Computed values

r²SCAN gives CuAuLa2 (space group Pmc21) a N(E) within ~0.2 eV of EF of 0.674 states/eV per atom.
GGA-PBEsol predicts that Sr3AsClBr2 (space group P4/mmm) has an elastic constant C33 of 80.13 GPa, an elastic constant C44 of 13.66 GPa, a Poisson's ratio from the Hill-averaged bulk and shear moduli of 0.241, a longitudinal acoustic velocity (polycrystalline average) of 3.990 km s⁻¹, a polycrystalline shear wave velocity of 2.329 km s⁻¹ and an elastic Debye temperature θD of 239.8 K.
GGA-PBEsol predicts that Zn4Pd7NiHf4 (space group P-43m) (with the lattice vectors of Hf4NiPd7Sn4) has a N(E) within ~0.4 eV of EF of 0.606 states/eV per atom.
PBEsol+DMFT predicts that AuFeTi4 (space group P4/mmm) has a calculated bandgap energy of 0.00 eV.
PBEsol+DMFT gives CaCrO3 (space group Pm-3m) (remark: not the ground state) a maximum dynamically screened moment of a d shell in the paramagnetic state of 1.606 μB, a largest instantaneous d-shell magnetic moment of 2.236 μB and a quasiparticle mass renormalisation of 3.111.
r²SCAN gives LiVPO (space group Pmma) a N(E) within ~0.4 eV of EF of 0.544 states/eV per atom.
v2-sregTM gives PtCo2 (space group C2/m) (FM state) a N(E) within ~0.4 eV of EF of 1.009 states/eV per atom, a near-EF spin polarization of -60.59 % and a largest local magnetic moment (spin contribution) of 1.840 μB.
MACE-MPA-0 (machine-learned potential) gives CuUAs2 (space group P4/nmm) (+1% equibiaxial strain in (001)) a mean atomic volume of 18.9 Å^3/atom.
GGA-PBEsol predicts that SnIn (space group P-6m2) has a formation energy per atom of 0.01 eV atom⁻¹.
HISS gives C6H14Fe2N4O4Te2 (space group P-1) a calculated bandgap energy of 2.42 eV.
Measurements on unstrained Nb2SrLi2O7 (I4/mmm) find a volume of 11.76 Å³/atom (diffraction). HSE predicts that Nb2SrLi2O7 (space group I4/mmm) (-1% equibiaxial strain in (001)) has a mean atomic volume of 11.7 Å^3/atom.
r²SCAN predicts that WCu3 (space group Fm-3m) (-3.6% biaxial strain in the (001) plane) (remark: doubtful: the average over energy may be far from the value at the Fermi level itself, and can even change the other way) has a N(E) within ~0.2 eV of EF of 0.549 states/eV per atom.